DFT results

formula & space group & functional & remark & result & lab value \\
\hline
Na4(O2)(OH)2 & Cmce & r2SCAN+rVV10 & - & E_form -1.32 eV/atom & - \\
EuLu2O4 & No. 62 & r²SCAN & the magnetic order is undecided & maximum on-site magnetic moment 6.72 μB; magnetic polarization J 0.00 T; magnetic energy difference ΔE = E_other − EFM (lowest-energy other order) 0.0 meV per magnetic atom & saturation moment per atom = 1 μB (powder, in a saturating field, 1.8 K, SQUID magnetization to 5 T) \\
NaAl(CO3)(OH)2 & No. 74 & r²SCAN & - & theoretical density 2.45 g/cm³; formation energy with respect to competing phases -11 meV/atom; cohesive energy 5.09 eV/atom & density = 2.46 g/cm³ (dawsonite, calculated from X-ray cell) \\
CaGeO3 & No. 63 & HSE & - & E_form -2.33 eV/atom & CaGeO3 (triclinic, P-1): formation enthalpy = -1285.3 kJ/mol (298 K) \\
defect chalcopyrite MgGa2Se4 & - & r2SCAN+D3 & - & theoretical density 4.55 g/cm³; formation energy with respect to competing phases -7 meV/atom & - \\
CuMg3NiO5 & Cm & r2SCAN+U & - & mean atomic volume 9.3 A^3/atom & - \\
CrTiO3 & Ibca & r2SCAN+U+rVV10 & - & theoretical density 4.71 g/cm³ & - \\
Zr3Os3Ge2B & No. 189 & r²SCAN & - & mean atomic volume 15.4 A^3/atom & - \\